Calculated properties

| formula | symmetry | system | method | remark | result | experiment |
|---|---|---|---|---|---|---|
| zinc-blende CuCl | No. 216 | +2% uniaxial strain along [001] | PBE+D4 | - | V/N 19.4 A^3/atom | unstrained CuCl (F-43m): volume = 19.90 Å³/atom (diffraction) |
| In2PAs | No. 115 | at 4 GPa | DFT (PBE) | doubtful: the gap is so narrow that the bands may be inverted | mh* (harmonic average over directions) 0.055 m0 | - |
| alpha-MoCl3 | - | -1.2% biaxial strain in the (001) plane | HSE06@PBE | - | magnetic moment 0.00 Bohr magnetons per atom | - |
| Sr3Mo2CoO9 | No. 63 | - | PBE+U | - | magnetic moment 0.00 Bohr magnetons per atom | - |
| ZnTe | - | at 2 GPa | DFT (PBE) | doubtful | static dielectric constant ε0 11.4 | ZnTe (F-43m) at ambient pressure: static permittivity = 10.1 (300 K) |
| zinc-blende SnSi | - | -1.5% biaxial strain in the (111) plane | DFT (PBE) | - | calculated bandgap 0.46 eV | - |
| MgZnO2 | No. 26 | - | DFT (PBE) | - | formation energy per atom -2.03 eV atom⁻¹ | - |
| Cs2AgTaS4 | Fddd | +1.5% uniaxial strain along [100] | DFT (PBEsol) | - | mh* (harmonic average over directions) 1.599 m0; strain-induced change in total energy 1.227 meV atom⁻¹; σ (uniaxial, tension positive) 0.854 GPa | - |